Calculations on LiScS2 in P3m1 with vdW-DF2 yield a volume of 19.3 Å³ per atom.
With DFT-r2SCAN, we obtain for Sr2CaIn2Sb4 in C2/m a volume of 32.7 Å³ per atom.
With DFT-HSE06, we obtain for ZrTiSi2O8 in Pmma (2 + 2 superlattice) a volume of 10.3 Å³ per atom.
Calculations on chalcopyrite silver gallium sulfide in I-42d with DFT-HSE06 yield a volume of 21.7 Å³ per atom. Experimentally, it has a volume of 21.30 Å³/atom (diffraction).
With DFT-PBEsol, we obtain for Sr2Y2CuAgSeSTe4 in Amm2 (m/n superlattice, m = 1, n = 1) a volume of 26.5 Å³ per atom.
Calculations on Li2LaYCu4P4 in P-3m1 (m/n superlattice, m = 1, n = 1) with DFT-r2SCAN yield a volume of 15.5 Å³ per atom.
Calculations on OsRuAl4 in Pmc21 (m/n superlattice, m = 1, n = 1) with DFT-r2SCAN yield a volume of 13.9 Å³ per atom.
With r2SCAN+rVV10, we obtain for Cs2Tl2NiPdSe4 in Pmn21 (m/n superlattice, m = 2, n = 2) a volume of 28.9 Å³ per atom.
With DFT-r2SCAN, we obtain for ordered Ag2Si0.5Ge0.5STe2 in Cm (m/n superlattice, m = 1, n = 1) a volume of 27.4 Å³ per atom.
With DFT-r2SCAN, we obtain for ordered ZnS0.5Se0.5 in I-42d a volume of 21.1 Å³ per atom.
With PET-OMat-S (machine-learned potential), we obtain for WRu2In in Fm-3m a volume of 15.8 Å³ per atom.
With DFT-PBEsol, we obtain for Mg4RhNiAuAg in R-3m (m/n superlattice, m = 2, n = 2) a volume of 15.8 Å³ per atom.